First-principles data

PW91 run on cubic BaSrMgReO₆ (space group F-43m), -0.75% uniaxial deformation along [001] finished: magnetic moment = 0.10 μ_B/atom
DFT (PBE) run on Ba2ZrTiO6 (space group P4/mmm), -1.5% biaxial strain in the (001) plane finished: volume per atom = 13.9 Å³ per atom
rVV10 run on Ge4STeSe2 (space group Pm), -1.5% biaxial strain in the (001) plane, other dimensions held finished: calculated direct band gap = 0.731 eV
DFT-LDA run on WZ indium phosphide finished: volume per atom = 24.9 Å³ per atom; vs experiment: InP (F-43m): volume = 25.27 Å³/atom (diffraction)
GFN1-xTB (tight binding) run on rhombohedral carbon (C) (space group R-3m), -0.5% uniaxial deformation along [11-20] finished: volume per atom = 8.6 Å³ per atom; vs experiment: unstrained C (Fd-3m): volume = 5.67 Å³/atom (diffraction)
r2SCAN meta-GGA run on cubic Mn₃InC (space group Pm-3m) finished: magnetic moment = 1.74 μ_B/atom
SevenNet-l3i5 (machine-learned potential) run on hexagonal HfVN₂ (space group P-6m2) finished: K_0 = 277 GPa
PW91 run on CrN (space group I4/mmm), +2.4% biaxial strain in the (001) plane (remark: doubtful) finished: N(E) within ~0.4 eV of E_F = 0.520 states/eV per atom
revPBE run on orthorhombic Fe₃Co₄Ni (space group Amm2) finished: N(E) within ~0.2 eV of E_F = 0.913 states/eV per atom, spin polarization near the Fermi level = -62.06 %, maximum atom-resolved spin moment = 2.543 μ_B
DFT (PBEsol) run on chalcopyrite CdSiAs2 (space group I-42d) (remark: doubtful) finished: zero-frequency electronic refractive index (directional average) = 3.766
mBJ run on rhombohedral ordered Mg₀.₄Zn₀.₆S (space group R3m) finished: calculated VBM–CBM gap = 3.96 eV
DFT (PBEsol) run on orthorhombic HfSn₃O₈ (space group Pmmm), (010) biaxial strain, ε_∥ = +4.5%, ε_⊥ = 0 finished: average nearest-neighbor distance = 2.119 angstrom, first-shell Sn bond distance (max.) = 2.186 angstrom
rev-vdW-DF2 run on hexagonal tungsten carbide (space group P-6m2), strained +2.4% in shear between [1-100] and [11-20] finished: N(E) within ~0.2 eV of E_F = 0.139 states/eV per atom, total energy per atom referenced to zero strain = 4.411 meV per atom, τ_shear = 5.770 GPa
DFT (PBEsol) run on Cu2InGaO4 (space group P-3m1), -2% uniaxial strain along [0001] (remark: doubtful) finished: hole effective mass m_h* harmonically averaged over directions = 2.616 m0
r2SCAN+D3(BJ) run on hexagonal ordered W₀.₅Mo₀.₅S₂ (space group P-6m2), +0.5% uniaxial deformation along [0001] finished: volume per atom = 18.0 Å³ per atom
HSE06@PBE run on InBP2 (space group P-4m2) finished: calculated direct band gap = 1.192 eV